| compound | space group | system | method | remark | result | experimental value |
|---|---|---|---|---|---|---|
| stannite-type Cu$_2$CdGeTe$_4$ | - | Sr$_\text{Cd}$, substituted fraction x = 1/4 | HSE | - | computed maximum bandgap in the neighbourhood of the Fermi energy 0.784 eV; computed E$_{gap}$ (HOMO-LUMO) 0.784 eV | - |
| LiPbBr$_3$ (lithium lead bromide) | P2$_1$/m | Ga$_\text{Pb}$, substituted fraction x = 1/6 | MS1 | doubtful | computed maximum bandgap in the neighbourhood of the Fermi energy 1.365 eV | - |
| InNbO4 | P2/c | Er substituting for Nb, 1 in 4 | r²SCAN | doubtful | computed maximum bandgap in the neighbourhood of the Fermi energy 1.969 eV | - |
| ordered CdSe$_{0.2}$Te$_{0.8}$ | I$\bar{4}$m2 | Bi$_\text{Te}$ (site 2 of 2), substituted fraction x = 1/12 | r²SCAN | - | computed maximum bandgap in the neighbourhood of the Fermi energy 0.745 eV; computed E$_{gap}$ (HOMO-LUMO) 0.000 eV | undoped CdSe0.2Te0.8 (alloy, F-43m): band gap 1.43 eV (photoluminescence) |
| WSeS | P$\bar{6}$m2 | Sb$_\text{S}$, substituted fraction x = 1/8 | DFT-LDA | - | computed maximum bandgap in the neighbourhood of the Fermi energy 0.811 eV; computed E$_{gap}$ (HOMO-LUMO) 0.000 eV | WSeS (P3m1): optical gap 1.9 eV (film, 1 layer, 0 K, photoluminescence) |
| Cs$_2$YbCl$_4$ (cesium ytterbium chloride) | I4/mmm | - | HSE | 4f levels left out | computed maximum bandgap in the neighbourhood of the Fermi energy 6.616 eV; computed E$_{gap}$ (HOMO-LUMO) 6.616 eV | - |
| CdIn11Al12N24 | Amm2 | - | r2SCAN+D3(BJ) | doubtful: the moment doesn't fit the electron count, so bands are partly filled on this k-mesh | computed maximum bandgap in the neighbourhood of the Fermi energy 0.888 eV; computed E$_{gap}$ (HOMO-LUMO) 0.000 eV | - |
| Ga$_2$S$_3$ (gallium sulfide) | - | Co$_\text{Ga}$ (6-fold site) in a sheet, substituted fraction x = 1/16 | HSE | - | computed maximum bandgap in the neighbourhood of the Fermi energy 2.783 eV; computed E$_{gap}$ (HOMO-LUMO) 2.783 eV | - |
| CsRbLi2Br4 | Amm2 | S substituting for Br (site 2 of 3), 1 in 16 | HISS | doubtful | computed maximum bandgap in the neighbourhood of the Fermi energy 2.897 eV | - |
| NaLi2AcP2 | P-3m1 | - | r²SCAN | - | computed maximum bandgap in the neighbourhood of the Fermi energy 1.237 eV; computed E$_{gap}$ (HOMO-LUMO) 1.237 eV | - |
| MgHg2Te3 | Cm | - | GW (G0W0@r2SCAN) | - | computed maximum bandgap in the neighbourhood of the Fermi energy 1.031 eV; computed E$_{gap}$ (HOMO-LUMO) 1.031 eV | - |
| zinc-blende ZnS | - | Cr$_\text{Zn}$, substituted fraction x = 1/16 | DD-RSH-CAM | doubtful | computed maximum bandgap in the neighbourhood of the Fermi energy 2.391 eV; computed E$_{gap}$ (HOMO-LUMO) 2.391 eV | undoped ZnS (β, F-43m): band gap 3.54 eV (300 K) |
| C$_2$NH$_8$Br | P2$_1$/m | As$_\text{N}$, substituted fraction x = 1/4 | DSH | - | computed maximum bandgap in the neighbourhood of the Fermi energy 7.779 eV; computed E$_{gap}$ (HOMO-LUMO) 7.779 eV | - |
| Mg$_2$PdO$_4$ (magnesium palladium oxide) | Cmmm | - | r2SCANh | - | computed maximum bandgap in the neighbourhood of the Fermi energy 3.026 eV; computed E$_{gap}$ (HOMO-LUMO) 3.026 eV | - |
| CdHg$_2$Se$_3$ (cadmium mercury selenide) | Cc | Sb$_\text{Cd}$, doped with 25% antimony | HSE | - | computed maximum bandgap in the neighbourhood of the Fermi energy 0.706 eV; computed E$_{gap}$ (HOMO-LUMO) 0.000 eV | - |
| rhombohedral perovskite LaAlO$_3$ | - | Ru$_\text{Al}$, doped with 12.5% ruthenium | GGA-PBEsol | - | computed maximum bandgap in the neighbourhood of the Fermi energy 2.057 eV; computed E$_{gap}$ (HOMO-LUMO) 0.000 eV | undoped LaAlO3 (R-3c): band gap 5.6 eV (single crystal, optical measurement) |